At the DFT (PBEsol) level, PdCu₃(0001) surface [P6₃/mmc] (8.4 Å thick) (remark: doubtful) shows an electronic DOS in a window of about ±0.2 eV centered on the Fermi energy of 0.370 states/eV per atom.
According to PET-MAD-S 1.6 (machine-learned potential), D023 MgAg₃ [I4/mmm] has a mean atomic volume of 17.6 Å3/atom. Experimentally, MgAg3 (Pm-3m) has a volume of 17.34 Å³/atom (diffraction).
At the DFT (PBEsol) level, a slab cut parallel to the (001) plane of Zr₃Au₂Zn₄ (approximately 14 Å in thickness, {10-11}-oriented in the parent hexagonal frame, magnesium in place of the outermost zinc) shows an electronic DOS in a window of about ±0.2 eV centered on the Fermi energy of 0.586 states/eV per atom.
According to PET-OMat-S (machine-learned potential), Rh₈Ni(001) surface [I4/mmm] (3.8 Å thick) has a surface energy γ of 2.33 J/m2.
According to HSE06 hybrid DFT, the point defect As(S) in Ba₃SSe₂ [C2/c] (1 in every 6 substituted) (remark: doubtful: two programs disagree under PBEsol) has a highest spin magnetic moment among all atomic sites of 0.674 μ_B.
At the r2SCAN meta-GGA level, the point defect Sb(Ga) in Heusler Co₂MnGa [Fm3̄m] (1 in every 8 substituted) shows a ΔE_sub of 0.19 eV.
According to DFT (PBEsol), the (100) surface of D022 VAl3 [I4/mmm] (3.7 Å film) has a mean distance to the closest neighbouring atom of 2.632 angstrom, a film thickness measured between the outermost atomic centers of 1.917 angstrom and a min. internuclear distance of 2.582 angstrom.
At the PET-OMAD-S (machine-learned potential) level, PtAg₅(101̄0) surface [P6̄2m] (8.5 Å thick) shows a surface energy γ of 1.20 J/m2.
At the HSE06 hybrid DFT level, a slab cut parallel to the (001) plane of BaSr (around 10 Å in thickness) shows a WF of 2.46 eV.
According to DFT (PBEsol), HfZrW₂C₄ [C2/m] has a Debye temperature from elastic constants of 609.4 K.
According to r2SCAN+SOC, Mg substituting for Na in NaInGe [F-43m] (1 in 8) has an electronic DOS in a window of about ±0.4 eV centered on the Fermi energy of 0.151 states/eV per atom.
At the HSE06 hybrid DFT level, MgHg₂Zn₂Te₅ [Imm2] shows a theoretical energy band gap of 1.11 eV.
At the DFT (PBEsol) level, Ge substituting for P (site 1 of 6) in In4Al3P6Sb [P1] (1 in 12) shows a ΔE_sub of 1.62 eV.
At the MS1 level, the point defect Bi(Cd) (site 1 of 3) in Cd₃Hg₅Se₈ [Pm] (1 in every 6 substituted) (remark: doubtful: it includes the strain energy of another functional's geometry) shows a ΔE_sub of 1.66 eV.
At the r2SCAN+rVV10 level, Sr₂CoReO₆(010) surface [P2₁/c] (8.3 Å thick) (remark: not the ground state; doubtful) shows a magnetic moment per atom of 0.27 μ_B/atom.
At the DFT-LDA level, an atomically thin sheet of Sn₅S₈Se₂ [C2/m] (number of layers: 1) (remark: doubtful: it includes the strain energy of another functional's geometry) shows a ΔE_f of -0.40 eV atom⁻¹.
At the r2SCAN+D3(BJ) level, 6H-PbI₂ shows a ΔE_f of -1.00 eV atom⁻¹. Experimentally, PbI2 (P-3m1) has a formation enthalpy of -41.77 kcal/mol (298 K).
According to SevenNet-l3i5 (machine-learned potential), Mn3WFe2B4 [Amm2] has a bulk modulus K of 255 GPa.
According to vdW-DF3-opt2, the point defect Zn(Be) in BeAg₂SnSe₄ [I4̄2m] (1 in every 4 substituted) (remark: doubtful: it includes the strain energy of another functional's geometry) has a ΔE_sub of 0.22 eV.
At the MGGAC level, a slab cut parallel to the (110) plane of RhCu₄Al₅ (around 9 Å thick, {310} surface in the parent cubic setting) shows a theoretical energy band gap of 0.00 eV.
At the SCAN level, Ca₂LaInSe₄ [P2/m] shows a mean atomic volume of 28.5 Å3/atom.
At the MS-PBEl level, ScZr₄Ru₅(110) surface [P4/mmm] (9.1 Å thick) (remark: doubtful: it includes the strain energy of another functional's geometry) shows a surface energy γ of 2.34 J/m2.
At the DFT-LDA level, InSnI₃ [R3̄] (remark: doubtful: it relaxed to a cell whose proportions differ from the given one's by over 8%) shows a theoretical widest DOS gap near the Fermi level E_F of 1.795 eV and a theoretical HOMO-LUMO gap of 1.795 eV.
According to r2SCAN meta-GGA, Y₂SnN(112̄0) surface [R3̄m] (7.0 Å thick) has a theoretical energy band gap of 0.00 eV.